NbMoSeTe$_{3}$ [P3m1, No. 156], +3% biaxial strain in the (0001) plane, other dimensions held by r2SCAN meta-GGA → computed E$_{gap}$ 0.00 eV
Ba3CaSe4 [P4/mmm], -4.5% uniaxial strain along [110] by HSE06 hybrid DFT → computed E$_{gap}$ 2.60 eV
CSi$_{7}$ [I$\bar{4}$2m, No. 121] by HSE06 hybrid DFT → computed E$_{gap}$ 0.98 eV
chalcopyrite ZnSnAs2 [I-42d], -1.6% uniaxial strain along [001] by M08-SO → computed E$_{gap}$ 1.90 eV; vs lab value: unstrained ZnSnAs2 (I-42d): band gap 0.7 eV (polycrystal, thermal gap from Arrhenius slope of high-temperature conductivity)